First-principles data

formula & space group & system & experimental value & method & result \\
\hline
BaZnO2 & P3121 & - & volume 17.00 Å³/atom (diffraction) & rigid-ion Morse (force field) & mean atomic volume 17.1 A^3/atom \\
Np & P4/nmm & (001) in-plane biaxial strain of +1.2% & - & PBEsol & density of electronic states g(E) within roughly 0.2 eV on either side of the Fermi level 2.273 states/eV per atom; average v_F 2.031 10⁵ m/s; mean in-plane stress σ_∥ (positive = tensile) 5.591 GPa \\